Relaxed structures from a DFT study of Li on Pb's site in PbSe (Fm-3m)

They can include metastable forms and reference structures, such as a clean host or a free molecule. Learned potentials proposed many of the starting structures, and made any amorphous part.

A periodic cell (LiPb26Se27, charge +1), relaxed in DD-RSH-CAM:
54
Lattice="9.2109 0 -9.2109 0 9.2109 -9.2109 9.2109 9.2109 0" pbc="T T T"
Se 8.726 9.211 -16.255
Se 12.248 12.268 -15.347
Pb 15.309 12.347 -15.31
Se 15.31 15.352 -15.312
Pb 9.21 3.099 -12.277
Pb 12.258 6.126 -12.265
Se 9.204 6.151 -12.308
Se 12.275 9.211 -12.273
Se 9.205 12.272 -12.304
Pb 12.259 12.296 -12.263
Pb 9.208 15.331 -12.278
Se 12.281 15.368 -12.282
Pb 6.137 6.095 -12.232
Pb 9.219 9.212 -12.175
Pb 6.142 12.322 -12.229
Se 15.348 12.265 -12.242
Se 6.136 9.208 -12.139
Se 9.252 3.106 -9.251
Pb 9.242 6.053 -9.257
Se 9.312 9.206 -9.315
Se 9.248 15.304 -9.251
Pb 6.245 3.11 -9.164
Pb 12.273 3.094 -9.214
Se 6.157 6.115 -9.166
Se 12.303 6.15 -9.204
Se 3.074 9.211 -9.197
Pb 6.029 9.208 -9.223
Pb 12.169 9.21 -9.225
Se 6.156 12.309 -9.164
Se 12.309 12.272 -9.204
Pb 9.248 12.367 -9.25
Pb 6.238 15.303 -9.171
Pb 12.267 15.324 -9.217
Se 16.259 9.206 -8.728
Pb 9.158 15.309 -6.254
Pb 9.165 3.119 -6.244
Se 9.165 6.111 -6.155
Se 9.167 12.303 -6.156
Se 6.101 3.07 -6.1
Pb 6.093 6.074 -6.104
Pb 12.224 6.1 -6.147
Se 3.031 6.158 -6.136
Pb 3.093 9.212 -6.128
Se 12.132 9.214 -6.132
Pb 12.227 12.327 -6.144
Se 5.976 9.211 -5.984
Pb 9.214 9.215 -6.039
Pb 15.151 9.211 -5.946
Se 3.071 3.054 -3.071
Pb 6.117 9.21 -3.103
Se 9.198 9.214 -3.074
Se 6.138 6.153 -3.037
Pb 12.23 9.211 -3.028
Li 0.385 0.045 -0.394
